Crystal & Symmetry & Theory & Remark & Result & measured \\
\hline
RbAuI3 & C2/m & BEEF-vdW & - & a-axis length 13.507 Å; b 8.108 Å; c-axis length 9.359 Å; angle between the a and c axes 115.83 degrees & a = 13.447, b = 7.873, c = 8.767 Å (single crystal, 200 K, single-crystal X-ray diffraction, on the paper's own axes) \\
matlockite-type lead fluorobromide & - & revPBE+D3 & - & E_f -1.67 eV per atom & - \\
geikielite (magnesium titanate) & R-3 & PBEsol & the highest of several in any direction & LO(Γ) frequency 794 cm^-1 & - \\
InCl3 (indium(III) chloride) & C2/m & PBE0 & - & a-axis length 6.516 Å; b 11.283 Å; c-axis length 7.095 Å; angle between the a and c axes 106.23 degrees & a = 6.415, b = 11.09, c = 6.292 Å (229.99 K, X-ray diffraction, on the paper's own axes) \\
Rb2Zn3(SeO3)4 & P21/c & r2SCANh & - & E_f -1.33 eV per atom & - \\
MAX-phase V2GeC & - & LAK & - & G (polycrystalline average) 111 GPa; isotropic modulus of elasticity E 280 GPa; isotropic Poisson's ratio 0.261; elastic constant C11 305 GPa; elastic constant C12 125 GPa; elastic constant C13 148 GPa & - \\
Na2Ti2Sb2O & I4/mmm & r2SCAN & - & a-axis length 4.168 Å; c-axis length 16.510 Å & a = 4.16, c = 16.558 Å (anti-K2NiF4 type, 150 K, powder neutron diffraction) \\
LaB4 & P4/mbm & LAK & - & a-axis length 7.352 Å; c-axis length 4.211 Å & a = 7.324, c = 4.181 Å \\